* Co3PtNi3 (P63/m), (0001) surface, 6.1 Å film: r2SCAN mean NN distance 2.459 angstrom, slab thickness between the outermost nuclei 4.293 angstrom, minimum interatomic distance 2.431 angstrom
* AlBAs2 (R3m), (11-20) surface, 5.5 Å film: LDA calculated energy band gap 0.00 eV
* Hf6NO(10-10) surface (#148), 8.0 Å film: PBEsol calculated energy band gap 0.00 eV
* ordered In0.5Al0.5S (#140): PBEsol calculated energy band gap 0.00 eV
* Ag4Zn (C2/m): BLYP (remark: doubtful: it includes the strain energy of another functional's geometry) formation energy per atom 0.06 eV atom⁻¹
* chalcopyrite copper gallium diselenide, Au-for-Cu substitution, 1 in 10: r2SCAN lattice parameter a 5.634 angstrom, unit-cell edge length c 11.13 angstrom, average of the 4 shortest interatomic distances from the doping site 2.575 angstrom, ΔV_atom/V_atom 1.213 %
* ordered Mg0.2Cd0.8Se0.4Te0.6(010) surface (#8), 6.7 Å film: PBEsol+D3(BJ) (remark: doubtful: it includes the strain energy of another functional's geometry) γ_surf 0.58 J/m^2
* LaRh2P2 (P4/nmm), (100) surface, 12.5 Å film: rVV10 work function 4.06 eV
* Pb2CdSn3S6 (lead cadmium tin sulfide) (#2), Al-for-Cd substitution, 1 in 4: PBEsol (remark: doubtful) substitution energy E_sub -0.48 eV
* Li2SrSnSe4 (lithium strontium tin selenide) (#121), Na-for-Li substitution, 1 in 8: HSE06 (remark: doubtful: it includes the strain energy of another functional's geometry) substitution energy E_sub 0.37 eV
* Ti-Cu-Al compound Ti7CuAl6 (#10), Mo-for-Ti substitution (site 2 of 4), 1 in 14: PET-OMat-S (machine-learned potential) substitution energy E_sub 0.31 eV
* La6OsI10 (lanthanum osmium iodide) (#2), neutral La vacancy (site 2 of 3), 34-atom cell: r2SCAN M_tot per cell 1 Bohr magnetons, maximum spin magnetic moment on a single atom 0.072 Bohr magnetons
* HfZrCN (#99), Sn-for-Zr substitution (next to 2 C and 4 N), 1 in 12: PBEsol substitution energy E_sub 5.90 eV
* ordered Mg0.25Zn0.75Te(11-20) surface (#156), 4.3 Å film: LDA calculated smallest direct gap 3.004 eV; vs expt.: bulk Mg0.25Zn0.75Te (alloy, F-43m): band gap 2.4 eV (UV-vis-NIR transmittance)
* A-type holmium oxide(11-20) surface, 5.4 Å film: PBEsol (remark: not the ground state) electron affinity χ 3.03 eV
* IrGe2 (iridium germanide) (#12), neutral Ge vacancy (site 2 of 3), 36-atom cell: HSE06 (remark: doubtful) density of electronic states g(E) within roughly 0.4 eV on either side of the Fermi level 0.301 states/eV per atom
* HfRhSi (Pnma), (001) surface, 11.1 Å film: r2SCAN work function 3.75 eV
* WSeTe (#59), As-for-Se substitution, 1 in 8: HSE06 (remark: doubtful: it includes the strain energy of another functional's geometry) substitution energy E_sub 1.56 eV
* Hf2Co2In, (100) film, about 7 Å thick (on the ordered crystal's own axes), with Mn for the outermost Co: HSEsol magnetization M 0.81 μB/atom
* delafossite YCuO2 (#166), Ca-for-Y substitution, 1 in 7: HSE06 calculated width of the largest electronic gap close to EF 3.464 eV, calculated HOMO-LUMO gap 0.000 eV, M_tot per cell 1 Bohr magnetons, maximum spin magnetic moment on a single atom 0.187 Bohr magnetons; vs expt.: undoped YCuO2 (phase not stated): optical gap 3.5 eV
* TaVB3 (tantalum vanadium boride) (#63), (001) face, 4.6 Å film: PET-MAD-S 1.6 (machine-learned potential) γ_surf 3.44 J/m^2
* dihafnium sulfide (Hf2S) (#194), Pd-for-Hf substitution, 1 in 16: PBEsol density of electronic states g(E) within roughly 0.4 eV on either side of the Fermi level 0.514 states/eV per atom
* Mg-Y-Pt-Pd compound Mg3Y3PtPd2 (#157), neutral Mg antisite on the Pd site, 54-atom cell: PBEsol density of electronic states g(E) within roughly 0.4 eV on either side of the Fermi level 0.737 states/eV per atom
* Gd2S3 (Pnma), As substituting for S (site 3 of 3), 1 in 24: PBEsol lattice parameter a 7.244 angstrom, b-axis lattice constant 3.910 angstrom, unit-cell edge length c 15.09 angstrom, average of the 6 shortest interatomic distances from the doping site 2.911 angstrom, ΔV_atom/V_atom 0.550 %